DFT results

- intermetallic Y₂Mg₂Ru (I4/mmm): r2SCAN+rVV10, from the Fermi surface ⟨ħω_p⟩ 4.46 eV
- PdNb₂Se₆ (palladium niobium selenide) (C2/m): r2SCAN+rVV10, from the Fermi surface ⟨ħω_p⟩ 1.83 eV
- La₃Si₂I₂ (Immm): r2SCAN+rVV10, from the Fermi surface ⟨ħω_p⟩ 2.18 eV
- Sr₃In₃N (strontium indium nitride) (Cmcm): r2SCAN+rVV10, from the Fermi surface ⟨ħω_p⟩ 3.81 eV
- BiPt₂O₄ (bismuth platinum oxide) (I4₁/a): r2SCAN, from the Fermi surface ⟨ħω_p⟩ 2.50 eV
- La₂C₂I (P3₁21): r2SCAN, from the Fermi surface ⟨ħω_p⟩ 3.48 eV
- CuS (R-3m): r2SCAN+rVV10, from the Fermi surface ⟨ħω_p⟩ 3.99 eV; vs experiment: CuS (P63/mmc): plasma energy 4.5 eV (nanostructure, Drude fit)
- KPd₂H₄ (potassium palladium hydride) (I4/mmm): r2SCAN+rVV10, from the Fermi surface ⟨ħω_p⟩ 4.48 eV
- LuIrC (lutetium iridium carbide) (P4/mmm): r2SCAN+rVV10, from the Fermi surface ⟨ħω_p⟩ 6.70 eV
- RaZr₄S₈ (radium zirconium sulfide) (P2/m): r2SCAN, from the Fermi surface ⟨ħω_p⟩ 2.56 eV
- intermetallic NaHgZn₄ (P-6m2): r2SCAN, from the Fermi surface ⟨ħω_p⟩ 6.21 eV
- NbPb₄Se₂ (niobium lead selenide) (P3m1): r2SCAN+rVV10, from the Fermi surface ⟨ħω_p⟩ 5.22 eV
- Rb₂Mo₃As₃ (rubidium molybdenum arsenide) (P-6m2): r2SCAN+rVV10, from the Fermi surface ⟨ħω_p⟩ 1.57 eV
- MgTi₅N₆ (magnesium titanium nitride) (C2/m): r2SCAN, from the Fermi surface ⟨ħω_p⟩ 5.05 eV
- Sr₄In₂N (strontium indium nitride) (I4₁/amd): r2SCAN+rVV10, from the Fermi surface ⟨ħω_p⟩ 2.06 eV
- Lu₄GeC₂Sb (P-6m2): r2SCAN+rVV10, from the Fermi surface ⟨ħω_p⟩ 4.84 eV
- LuNiIrB (P3212): r2SCAN, from the Fermi surface ⟨ħω_p⟩ 2.01 eV
- full-Heusler Fe₂VSi: r2SCAN, from the Fermi surface ⟨ħω_p⟩ 3.80 eV
- intermetallic Ti₃Ag₇Ga₂ (P4/mmm): r2SCAN+rVV10, from the Fermi surface ⟨ħω_p⟩ 4.55 eV
- intermetallic Rh₂NbSn (I4/mmm): r2SCAN, from the Fermi surface ⟨ħω_p⟩ 3.68 eV
- intermetallic CoCuBe₂ (P4/mmm): r2SCAN, from the Fermi surface ⟨ħω_p⟩ 5.78 eV
- intermetallic In₄Sn (R-3m): r2SCAN+rVV10, from the Fermi surface ⟨ħω_p⟩ 8.19 eV
- Mn₃GaC (manganese gallium carbide) (Pm-3m): r2SCAN, from the Fermi surface ⟨ħω_p⟩ 2.30 eV
- intermetallic Pd₂Ga (Pnma): r2SCAN+rVV10, from the Fermi surface ⟨ħω_p⟩ 4.75 eV